DFT results

At the SOGGA level, CdHgZn2S4 (P-42m) (remark: without LO-TO splitting) shows a top zone-centre optical mode of 306 cm⁻¹.
According to LDA, the titanium selenide Ti$_2$Se (P6$_3$/mmc, No. 194) (-3.6% biaxial strain in the (0001) plane) (remark: without LO-TO splitting) has a top zone-centre optical mode of 348 cm⁻¹.
According to rVV10, ZrWSe$_2$Te$_2$ (P3m1, No. 156) (remark: without LO-TO splitting) has a top zone-centre optical mode of 252 cm⁻¹.
At the SevenNet-0 (machine-learned potential) level, the titanium vanadium germanide TiVGe (P4/nmm, No. 129) (remark: without LO-TO splitting) shows a top zone-centre optical mode of 258 cm⁻¹.
According to GGA-PBEsol, the magnesium cadmium zinc selenide Mg$_2$CdZnSe$_4$ (R3m, No. 160) (remark: without LO-TO splitting) has a top zone-centre optical mode of 319 cm⁻¹.
According to PET-OMAD-S (machine-learned potential), Ta$_3$MoSiP$_3$ (Amm2, No. 38) (remark: without LO-TO splitting) has a top zone-centre optical mode of 393 cm⁻¹.
According to PET-MAD-S 1.6 (machine-learned potential), the tungsten carbide W$_4$C$_3$ (Cmmm, No. 65) (remark: without LO-TO splitting) has a top zone-centre optical mode of 756 cm⁻¹.
According to rVV10, the hafnium tin platinum sulfide Hf$_2$SnPtS$_8$ (P3m1, No. 156) (remark: without LO-TO splitting) has a top zone-centre optical mode of 341 cm⁻¹.
According to r²SCAN, intermetallic NiCu$_2$ (P$\bar{3}$m1, No. 164) (remark: without LO-TO splitting) has a top zone-centre optical mode of 262 cm⁻¹.
According to rVV10, IF$_3$ (Cmc2$_1$, No. 36) (remark: doubtful: the cell's symmetry or starting geometry may have kept it from a lower structure; without LO-TO splitting) has a top zone-centre optical mode of 538 cm⁻¹.
According to r²SCAN, the titanium palladium antimonide Ti$_2$PdSb$_3$ (P$\bar{4}$m2, No. 115) (remark: without LO-TO splitting) has a top zone-centre optical mode of 222 cm⁻¹.
According to r²SCAN, the lithium cobalt tin sulfide Li$_2$CoSnS$_4$ (I$\bar{4}$2m, No. 121) (remark: without LO-TO splitting) has a top zone-centre optical mode of 385 cm⁻¹.
At the PET-OMat-S (machine-learned potential) level, AuInTe2 (I-42d) (remark: without LO-TO splitting) shows a top zone-centre optical mode of 150 cm⁻¹.
At the LDA level, the magnesium tin oxide MgSnO$_2$ (I4mm, No. 107) (+1% biaxial strain in the (100) plane) (remark: without LO-TO splitting) shows a top zone-centre optical mode of 595 cm⁻¹.
At the HSE06 level, cubic SrFeO$_3$ (+3% biaxial strain in the (110) plane) (remark: without LO-TO splitting) shows a top zone-centre optical mode of 520 cm⁻¹. In experiments on unstrained SrFeO3 (cubic perovskite, Pm-3m), the highest zone-centre phonon is 559 cm⁻¹ (300 K, far-infrared ellipsometry).
According to rVV10, Ge$_3$Si (Pmma, No. 51) (-3% biaxial strain in the (010) plane) (remark: without LO-TO splitting) has a top zone-centre optical mode of 392 cm⁻¹.
According to GGA-PBEsol, GaAl3As2P2 (P3m1) (remark: without LO-TO splitting) has a top zone-centre optical mode of 434 cm⁻¹.
At the rVV10 level, the zirconium tin platinum sulfide ZrSnPtS$_6$ (P3m1, No. 156) (remark: without LO-TO splitting) shows a top zone-centre optical mode of 339 cm⁻¹.
At the HSEsol level, WMoSiGe3 (Cm) (remark: without LO-TO splitting) shows a top zone-centre optical mode of 371 cm⁻¹.
At the GGA-PBEsol level, the magnesium mercury selenide MgHgSe$_2$ (P3m1, No. 156) (on the lattice of MgHgS2) (remark: without LO-TO splitting) shows a top zone-centre optical mode of 345 cm⁻¹.
At the r²SCAN level, the indium gallium aluminum antimonide InGa$_2$Al$_3$Sb$_6$ (P3m1, No. 156) (remark: without LO-TO splitting) shows a top zone-centre optical mode of 328 cm⁻¹.
At the GGA-PBEsol level, spinel ZnSc$_2$O$_4$ (remark: without LO-TO splitting) shows a top zone-centre optical mode of 620 cm⁻¹.
At the PET-OMat-S (machine-learned potential) level, the cadmium zinc lead arsenide CdZnPb$_2$As$_4$ (I$\bar{4}$, No. 82) (remark: without LO-TO splitting) shows a top zone-centre optical mode of 206 cm⁻¹.
At the MACE-MPA-0+D3(BJ) (machine-learned potential) level, GaAlB$_2$N$_4$ (Amm2, No. 38) (remark: without LO-TO splitting) shows a top zone-centre optical mode of 877 cm⁻¹.